First-principles data

Q: What does r²SCAN give for CuMgPdSc in F$\bar{4}$3m?
A: The V/N is 16.5 Å³/atom.

Q: What does r2SCAN+U give for CaFe$_2$O$_4$ (calcium ferrite) in Cmcm?
A: The V/N is 10.7 Å³/atom.

Task: estimate the r²SCAN result for RbLi6(BO3)2F in Pnma.
Answer: V/N 10.7 Å³/atom
As measured, it has a volume of 10.66 Å³/atom (296 K, diffraction).

Task: estimate the r²SCAN result for MgIrGa4 in C2/m.
Answer: V/N 17.0 Å³/atom